| crystal | space group | method | result | experiment |
|---|---|---|---|---|
| O5Ta2 | I-4 | HSE06 | computed direct gap E_g^dir 4.52 eV; density 7.67 g/cm3 | O5Ta2 (Amm2): band gap 4.0 eV (powder, diffuse reflectance); O5Ta2 (rhombic): density 8.2 g/cm³ |
| CoCuLi2O4 | P2/m | r²SCAN+U | density 5.04 g/cm3; formation energy ΔE_cp relative to the most competing phases 15 meV atom⁻¹ | - |